DFT results

| compound | space group | system | measured | functional | V/N [Å^3/atom] |
|---|---|---|---|---|---|
| Pb5HgSe3Te3 | P3m1 | - | - | GFN1-xTB (tight binding) | 27.4 |
| LuPt2Al2 | P4/nmm | +2% uniaxial strain along [110] | - | PET-OMat-S (machine-learned potential) | 18.2 |
| Hg2Zn5S7 | I-4m2, tetragonal | - | - | hybrid DFT (HSE06) | 21.5 |
| Zr4Ru8SnGe3 | Pm-3m, cubic | - | - | DFT-PBEsol | 15.3 |
| Ru2AgNiAl4 | P4mm | - | - | PET-OMat-S (machine-learned potential) | 14.0 |
| CrGa | P21, monoclinic | - | CrGa (R-3m): volume = 13.78 Å³/atom (diffraction) | MACE-MPA-0 (machine-learned potential) | 14.1 |
| BaLa2O4 | Cmcm, orthorhombic | +1.5% uniaxial strain parallel to [100] | - | PET-MAD-S 1.6 (machine-learned potential) | 18.5 |
| YbCuGe | P63/mmc, hexagonal | - | YbCuGe (P63mc): volume = 18.04 Å³/atom (diffraction) | DFT-PBEsol | 17.6 |
| C4H5N3O2 | P1 | - | volume = 9.69 Å³/atom (105 K, diffraction) | r²SCAN+D3(BJ)-ATM | 9.4 |
| Sc7Ni2Te2 | Imm2, orthorhombic | +3% uniaxial strain parallel to [100] | - | hybrid DFT (HSE06) | 21.8 |
| LaYFe2CSi2 | Cm | -1.2% uniaxial strain along [010] | - | hybrid DFT (HSE06) | 16.1 |
| ZnIn4P4O | R3m, rhombohedral | - | - | DFT-PBEsol | 23.0 |
| Cu4Ba2SrCaBi4 | C2/m, monoclinic | - | - | hybrid DFT (HSE06) | 28.7 |
| Ta3NbSn2S12 | P1, triclinic | - | - | DFT-PBEsol | 22.0 |
| RhIn3 | Pnma, orthorhombic | - | - | DFT-PBEsol | 20.2 |
| ZrTe (zirconium monotelluride) | P63mc, hexagonal | - | ZrTe (P-6m2): volume = 23.68 Å³/atom (diffraction) | DFT (r2SCAN) | 28.8 |
| WNi7 | Fm-3m, cubic | +0.8% uniaxial strain parallel to [111] | - | DFT-PBEsol | 11.0 |
| Al2SSe2 | I41md, tetragonal | -2.4% uniaxial strain parallel to [110] | - | DFT-PBEsol | 26.8 |
| ScZrBi | I4/mmm | - | - | DFT (r2SCAN) | 24.3 |
| CrAl5 | P-62m, hexagonal | - | - | SevenNet-0 (machine-learned potential) | 15.0 |
| ordered Sn0.5Si0.5P | I-42d, tetragonal | - | - | hybrid DFT (HSE06) | 21.4 |
| HfV5Cr2 | I4/mmm, tetragonal | - | - | DFT (LDA) | 12.9 |
| Pd4AuIn | C2/m, monoclinic | - | - | vdW-DF-C09 | 15.8 |
| Hf2Ge | I4/mcm | +0.5% uniaxial strain along [001] | - | MACE-MPA-0 (machine-learned potential) | 19.4 |
| CCl3F3Ge | C2/m | - | - | HSE06+D3 | 22.9 |
| alpha-dimagnesium tricarbide | - | ε_biax = -2% in the (001) plane | - | hybrid DFT (HSE06) | 12.2 |
| Cu2AgSb | P4/mmm, tetragonal | - | - | DFT (r2SCAN) | 16.1 |
| LN-type zinc tin trioxide | - | ε_biax = +0.75% in the (11-20) plane | - | DFT (r2SCAN) | 11.4 |
| ZrCr2Ge2 | I4/mmm, tetragonal | under 7.5 GPa pressure | - | DFT-PBEsol | 14.7 |
| La8Sb3As2S3 | C2/m, monoclinic | +1% uniaxial strain parallel to [001] | - | DFT-PBEsol | 29.2 |
| Pb3Ge5Se2Te6 | Cm, monoclinic | +0.5% uniaxial strain parallel to [100] | - | PET-OMat-S (machine-learned potential) | 30.3 |
| Na2CoNiO4 | C2/m | - | - | MACE-MPA-0 (machine-learned potential) | 10.2 |